With HSE, we obtain for a neutral sodium-site vacancy (5-fold site) in Na2In2SiS6 (space group Cc) (44-atom simulation cell) a calculated width of the largest electronic gap close to EF of 2.123 eV, a calculated HOMO-LUMO energy gap ΔEHL of 1.225 eV, a total magnetic moment per cell of 1 μB and a maximum atom-resolved spin moment of 0.378 μB. When undoped Na2In2SiS6 (monoclinic, Cc) is measured, the band gap is 3.27 eV.
Calculations on a neutral iridium-site vacancy in V7Ir (space group I4/mmm) (32-site supercell, μ_V at the V-rich limit) with GAM (remark: doubtful: it includes the strain energy of another functional's geometry) yield a formation enthalpy of 4.2 eV.
Calculations on the (11-20) face of indium monobismuthide (space group P-6m2) (film thickness 8.6 Å) with HSE yield a calculated band gap of 0.0 eV.
With HSE, we obtain for the (100) face of SrLa4Se5 (space group I4/mmm) (film thickness 8.5 Å) a density of electronic states g(E) within roughly 0.2 eV on either side of the Fermi level of 0.413 states/eV per atom.
Calculations on Re substituting for Mn in MnAl6 (space group Cmcm) (1 in 4) with PBEsol+DMFT yield a largest lasting magnetic moment of any d shell in the paramagnetic regime of 0.241 μB and a max. d-shell μ_inst of 1.892 μB.
With PBEsol+U, we obtain for Cu2I4BrCl (space group Pm) (remark: doubtful: it includes the strain energy of another functional's geometry) an excess enthalpy over a mechanical mixture of P21/m CuI2Br and P21/m CuI2Cl of 2.173 meV/atom.
With GGA-PBEsol, we obtain for yttrium ruthenate pyrochlore a density of electronic states g(E) within roughly 0.4 eV on either side of the Fermi level of 0.704 states/eV per atom, an electron spin polarization in an energy window around EF of -11.88 % and a maximum atom-resolved spin moment of 0.257 μB. In experiments on it, the ordered moment is 1.36 μB (cubic pyrochlore, for Ru, neutron powder diffraction).
With GGA-PBEsol, we obtain for La2PoTe (space group P4/mmm) a density of electronic states g(E) within roughly 0.4 eV on either side of the Fermi level of 0.698 states/eV per atom and an excess enthalpy over a mechanical mixture of Fm-3m LaPo and Fm-3m LaTe of 8.020 meV/atom.
With HSE, we obtain for Sc2TiB6 (space group P6/mmm) (remark: doubtful: it includes the strain energy of another functional's geometry) a formation energy per atom of -1.0 eV/atom.
With HSE, we obtain for the (100) face of SrRuP (space group P4/nmm) (film thickness 10.0 Å) a density of electronic states g(E) within roughly 0.2 eV on either side of the Fermi level of 0.521 states/eV per atom.
Calculations on a neutral Ag vacancy in BaAg2Al2 (space group I4/mmm) (25-atom cell, from the pure elements) with r²SCAN yield a formation enthalpy of 0.9 eV.
Calculations on a neutral Ta-on-Zr antisite in Y3Zr3TaN8 (space group R-3m) (30-atom cell, from the pure elements) with HSE (remark: doubtful: it includes the strain energy of another functional's geometry) yield a formation enthalpy of 1.7 eV.
With HSE, we obtain for a neutral Zn interstitial in BaZnGa (space group Pnma) (24-atom cell, from the pure elements) (remark: doubtful: it includes the strain energy of another functional's geometry) a formation enthalpy of 1.1 eV.
With GGA-PBEsol, we obtain for the (100) face of In2GaP2As (space group I-4m2) (film thickness 6.1 Å) an E_vac − E_CBM of 4.8 eV.
Calculations on As substituting for Se (site 2 of 4) in TlSbSe2 (space group P1) (1 in 24) with GGA-PBEsol (remark: doubtful) yield a total magnetic moment per cell of 0.298 μB and a maximum atom-resolved spin moment of 0.069 μB.
With HSE, we obtain for the (101) face of Ba3Mg2 (space group P4/mmm) (film thickness 16.8 Å) a density of electronic states g(E) within roughly 0.2 eV on either side of the Fermi level of 0.997 states/eV per atom.
Calculations on a neutral copper interstitial in Cd4Zn3S5Te2 (space group R3m) (42-atom supercell, referenced to the pure elements) with HSE (remark: doubtful: it includes the strain energy of another functional's geometry) yield a formation enthalpy of 1.8 eV.
With HSE, we obtain for Ni6In2N (space group Fm-3m) (remark: doubtful: the average over energy may be far from the value at the Fermi level itself, and can even change the other way) a density of electronic states g(E) within roughly 0.4 eV on either side of the Fermi level of 0.326 states/eV per atom.
Calculations on a thin film exposing the (110) face of Ti2FeIn (slab thickness of about 8 Å, surface indexed in the ordered cell) with r²SCAN yield a density of electronic states g(E) within roughly 0.2 eV on either side of the Fermi level of 0.812 states/eV per atom.
Calculations on the (11-20) surface of Hf4BiAsP2 (space group P-6m2) (9.3 Å film) with HISS (remark: doubtful: it includes the strain energy of another functional's geometry) yield an E_surf of 1.7 J/m2.
Calculations on Fe6Co (space group R-3m) with PET-OMat-S (machine-learned potential) yield a K0 of 151 GPa.
With r²SCAN, we obtain for substitutional tellurium on the antimony site (site 3 of 3) in Ga6PAs2Sb3 (space group P1) (substituted fraction x = 1/6) an a-axis lattice constant of 4.191 angstrom, a length of lattice vector b of 7.203 angstrom, a c-axis lattice parameter of 11.00 angstrom, an average bond length at the dopant site (4 nearest neighbors) of 2.733 angstrom and a ΔV/V (per-atom volumes) of 1.371 %.
Calculations on MgCd2Y4Ag (space group I4mm) with r²SCAN yield a cell volume per atom of 26 Å^3/atom.
Calculations on In2Al3GaAs4Sb2 (space group P1) with GGA-PBEsol (remark: doubtful: it relaxed to a cell whose proportions differ from the given one's by over 8%) yield a K0 of 60 GPa.